Simulation summary

Calculations on face-centered cubic Ni with GGA-PBEsol yield an a-axis length of 3.462 Å, a theoretical density of 9.396 g/cm3, a mean nearest-neighbour distance of 2.448 Å, a shortest Ni nearest-neighbour distance of 2.448 Å and a longest Ni–neighbour distance in the first coordination sphere of 2.448 Å. Experimentally, it has a = 3.524 Å (fcc) and a density of 8.9 g/cm³ (cubic, 293 K).
With SevenNet-l3i5 (machine-learned potential), we obtain for Rb6ScAlO6 (space group Cm) a mean atomic volume of 22 Å³ per atom.
Calculations on HfTaSnO6 (space group Imm2, #44) with SevenNet-0 (machine-learned potential) yield a wavenumber of the lowest-lying optical phonon at the Brillouin zone centre (negative if imaginary) of -168.4 cm⁻¹.
With HSE06@PBE, we obtain for HgTe (space group P3_221, #154) a computed band gap E_g of 0.7 eV. When HgTe (F-43m) is measured, the band gap is 0 eV (a semimetal, at an unstated temperature).
Calculations on Ti7NbC4 (space group R3m, #160) (biaxial ε_∥ = -2.4%, (10-10) plane) with GGA-PBE yield a mean atomic volume of 13 Å³ per atom.
Calculations on ScP (space group P6_3/mmc, #194) with LDA yield an incompressibility of 84 GPa.
With GGA-PBEsol, we obtain for RuNiSi4 (space group R-3m) (at 2 GPa) a mean atomic volume of 14 Å³ per atom.
With SevenNet-l3i5 (machine-learned potential), we obtain for Li2AgHF2 (space group P-3m1, #164) a single-crystal elastic constant C11 of 69.73 GPa, a single-crystal elastic constant C12 of 63.83 GPa, a single-crystal elastic constant C13 of 38.60 GPa, a single-crystal elastic constant C33 of 147.7 GPa and a single-crystal elastic constant C44 of 2.53 GPa.
Calculations on HfZrTiN3 (space group Imm2, #44) (uniaxial strain ε = -0.8% along [100]) with PET-OMAD-S (machine-learned potential) yield a strain energy of 0.690 meV/atom and an applied uniaxial stress (σ > 0 for tension) of -2.589 GPa.
Calculations on Mg2CdZn3Se6 (space group P3m1, #156) (biaxial ε_∥ = +0.5%, (11-20) plane) with WC yield a directionally averaged hole effective mass (harmonic mean) of 0.404 m0, a strain energy of 0.350 meV/atom and an average in-plane normal stress (+ tensile, − compressive) of 0.407 GPa.
Calculations on Si2CGe (space group P3m1, #156) with GGA-PBE yield an a-axis length of 3.470 Å, a cell parameter along the c axis of 5.977 Å, a theoretical density of 3.751 g/cm3 and a mean nearest-neighbour distance of 2.054 Å.
Calculations on Cd4SSe2Te (space group Pmm2) with PW91 yield a mean atomic volume of 31 Å³ per atom.
Calculations on Cu3PSb (space group P-6m2) with revPBE+D3(BJ) yield a density of states within about 0.2 eV of the Fermi energy of 0.663 states/eV per atom.
With GGA-PBE, we obtain for Sn4Ge3C (space group P-43m) (+2.4% uniaxial strain along [111]) a strain energy of 4.143 meV/atom and an applied uniaxial stress (σ > 0 for tension) of 2.111 GPa.
With GFN1-xTB (tight binding), we obtain for SiGeC2 (space group P-6m2) (-2.25% biaxial strain in the (10-10) plane) a computed band gap E_g of 2.0 eV.
Calculations on V2WNb2C5 (space group R-3m, #166) (biaxial ε_∥ = +2%, (0001) plane) with GGA-PBEsol yield an out-of-plane strain normal to (0001) of -1.682 %.